Computed values

Lu3Ru9Si2B4 (P6/mmm, #191)
functional: DFT (r2SCAN)
formation energy from the elements: -0.56 eV/atom

Ni7O8 (C2/m, #12)
functional: r2SCAN+U
volume: 9.4 Å3/atom

Co2IrGa2 (P2/m, #10)
functional: DFT-LDA
formation energy from the elements: -0.24 eV/atom

C40 VSi2 (P6422, #181)
functional: DFT (PBE)
magnetic moment: 0.00 μ_B/atom

YAsOSe2 (C2/c, #15)
functional: GW (G0W0 from r2SCAN)
computed band-gap energy: 1.53 eV

Rb4Mn3Br12 (R-3m, #166)
functional: r2SCAN+U+rVV10
volume: 30.6 Å3/atom

AgRhTe4 (P21/c)
functional: DFT (r2SCAN)
energy released on O2 uptake: 3.26 eV per molecule
relative mass taken up as O2 in the first step: 3.7 %

Si4P3H7 (R3, #146)
functional: hybrid DFT (HSE06)
computed band-gap energy: 3.92 eV

NaTe (P63/mmc), no spin
functional: hybrid DFT (HSE06)
volume: 32.4 Å3/atom

Li7Cd4Al2P7 (P1)
functional: DFT (r2SCAN)
formation energy from the elements: -0.65 eV/atom

Gd5Ga3 (I4/mcm, #140)
functional: DFT (r2SCAN)
volume: 26.4 Å3/atom
expt.: Gd5Ga3 (P4/ncc): volume = 26.46 Å³/atom (diffraction)

LaCuOTe (P4/nmm, #129)
functional: DFT (PBE)
formation energy from the elements: -1.88 eV/atom

SrCu2O2 (I41/amd, #141)
functional: DFT (r2SCAN)
shear modulus μ: 29 GPa
Young's modulus of elasticity: 79 GPa

CsPd3Bi4Sb (P6mm), no spin
functional: DFT (r2SCAN)
formation energy from the elements: -0.32 eV/atom

double perovskite Ba2FeMoO6 (Fm-3m)
functional: DFT (r2SCAN)
formation energy from the elements: -2.58 eV/atom

TiNiZn (P63/mmc)
functional: DFT (PBE)
magnetic moment: 0.00 μ_B/atom

NaFe2O3 (C2/m, #12)
functional: r2SCAN+U
crystallographic density D_x: 4.77 g/cm³
signed distance to the hull of all other phases (positive above): 16 meV atom⁻¹

N2S3Cl2 (P1, #1)
functional: r2SCAN+D4
crystallographic density D_x: 1.97 g/cm³
signed distance to the hull of all other phases (positive above): 333 meV atom⁻¹

Pr2NiCrO6 (P21/c, #14)
functional: r2SCAN+U
remark: 4f moments left out
magnetic moment: 0.40 μ_B/atom

Dy2CuO4 (Cmce, #64)
functional: DFT (r2SCAN)
volume: 12.5 Å3/atom

Ca7Sb3ON (I4mm, #107)
functional: r2SCAN+rVV10
volume: 24.2 Å3/atom

AgTaCl7 (C2/m, #12)
functional: r2SCAN+rVV10
remark: the magnetic order is undecided
magnetic moment: 0.11 μ_B/atom

LaNiO3 (R-3c), double counting: following, kelvin: 600
functional: PBEsol+DMFT at 600 K with no U on the anions
magnetic-ion contribution to the states at the poorer edge of the DMFT gap (0 if there is no gap or a wide band sets it): 0.0 %

PbCdF4 (I41/amd, #141)
functional: DFT (r2SCAN)
volume: 15.0 Å3/atom